Computed values

[rMS-RPBEl] Nb3Si2 (P4/mbm): V/N = 15.9 Å³/atom
[PBEsol] distrontium copper trioxide (Immm), -2% uniaxial strain along [001]: V/N = 14.1 Å³/atom [expt.: unstrained Sr2CuO3 (Immm): volume = 14.54 Å³/atom (diffraction)]